Simulation summary

| Compound | Space group | Case | measured | Functional | Remark | Result |
|---|---|---|---|---|---|---|
| Lu2AcCu3Si3 | #187 | - | - | r2SCAN | - | formation energy -0.66 eV per atom |
| La3CuSnS7 | #173 | (20-21) slab | - | r2SCAN | - | surface energy 0.74 J/m² |
| VP2 | #12 | (20-1) slab | - | RPBE | - | DFT (RPBE) adsorption energy for H* -0.38 eV |
| Hf3GeN | Cmcm | (130) surface | - | r2SCAN | on (130), with the saddle 0.26 eV below the gas | E_a(H2(g) dissociative adsorption, r2SCAN) 0.00 eV |
| LiBiO2 | #15 | - | LiBiO2 (Ibam): volume 14.51 Å³/atom (diffraction) | r2SCAN+rVV10 | - | atomic volume 14.7 Å³ per atom |
| Ba2ZnTeO6 | #166 | - | - | r2SCAN | - | magnetic moment per atom 0.00 Bohr magnetons per atom |
| PdBi | #63 | (111) slab | - | r2SCAN | - | surface energy 0.46 J/m² |
| Hg2Zr5N4 | #164 | - | - | r2SCAN | - | D_calc 9.32 g/cm3; signed distance to the hull of all other phases (positive above) 11 meV atom⁻¹; E_coh 5.87 eV per atom; DOS at the Fermi level 0.42 per eV per atom |
| KMgH3 | #221 | - | - | HSE06 | - | calculated bandgap energy 3.56 eV |
| CuGa | #164 | - | - | r2SCAN | - | D_calc 7.85 g/cm3; signed distance to the hull of all other phases (positive above) 99 meV atom⁻¹; E_coh 3.38 eV per atom; DOS at the Fermi level 0.20 per eV per atom |
| Bi2GeTe4 | #166 | compare: mixture | - | PBE against the same mixture | - | E(compound) − E(competing-phase mixture) in DFT-PBE 5 meV atom⁻¹ |
| RbSiHS | #11 | - | - | r2SCAN | - | atomic volume 23.6 Å³ per atom |
| CaPt | Pm-3m | no spin | - | r2SCAN+rVV10 | - | D_calc 9.56 g/cm3; E_coh 5.05 eV per atom; DOS at the Fermi level 0.243 per eV per atom |
| crystal of GaSb grown at anion share 0.5 and a temperature of 520 °C, with beryllium doping of 10^18.1 per cm³ | - | - | - | r2SCAN | in holes, at the solubility limit | log₁₀(doping limit/cm⁻³) 20.21 |
| Rh4P3Te5 | #146 | - | - | r2SCAN | - | magnetic moment per atom 0.00 Bohr magnetons per atom |
| AlWO4F | C2/c | - | - | r2SCAN | - | energy gain on self-trapping of an excess electron 0.78 eV; electron polaron level depth (E_CBM − ε_pol) 1.96 eV; W-centered electron polaron level depth 1.96 eV |